DFT results

Calculations on Hf2MnPb2 (space group I4/mmm, no. 139) with r2SCAN yield a maximum on-site magnetic moment of 3.31 μ_B, a magnetization of 0.22 T, an absolute spin polarisation at the Fermi level of 4 % and an energy advantage of parallel spin alignment over the best alternative arrangement of 5 meV per magnetic atom.
Calculations on Cr2Al (space group I4/mmm, no. 139) with r2SCAN yield a maximum on-site magnetic moment of 2.37 μ_B, a magnetization of 0.00 T, an absolute spin polarisation at the Fermi level of 0.00 % and an energy advantage of parallel spin alignment over the best alternative arrangement of -276 meV per magnetic atom. Measurements on it find an ordered moment of 1.06 μB (tetragonal MoSi2 type, for Cr, 298 K, powder neutron diffraction).
With r²SCAN+rVV10, we obtain for CsBaTa3Ru8In2Sn5 (space group P-4m2, no. 115) (remark: the magnetic order is undecided) a maximum on-site magnetic moment of 0.04 μ_B, a magnetization of 0.01 T and an absolute spin polarisation at the Fermi level of 0.00 %.
Calculations on Fe2AlB2 (space group P4/mbm, no. 127) with r2SCAN yield a maximum on-site magnetic moment of 1.57 μ_B, a magnetization of 0.79 T, an absolute spin polarisation at the Fermi level of 79 % and an energy advantage of parallel spin alignment over the best alternative arrangement of 15 meV per magnetic atom. Experimentally, Fe2AlB2 (Cmmm) has a saturation moment per atom of 0.48 μB (2 K, saturation magnetisation). Experimentally, Fe2AlB2 (Cmmm) has an ordered moment of 1.22 μB (for Fe, 5 K, SQUID saturation magnetization per Fe atom).